Calculated properties

Experiment gives CrPS4 (C2/m) an ordered moment of 2.8 μB (for Cr, give or take 0.1, at 3 K, by neutron diffraction, on a powder). With rVV10, we obtain for chromium thiophosphate (C2/m) a maximum atom-resolved spin moment of 2.593 μB.
Calculations on ZnCoCs6Cl10 (I-42m) (at 4.5 GPa) with GGA-PBEsol yield a maximum atom-resolved spin moment of 2.273 μB.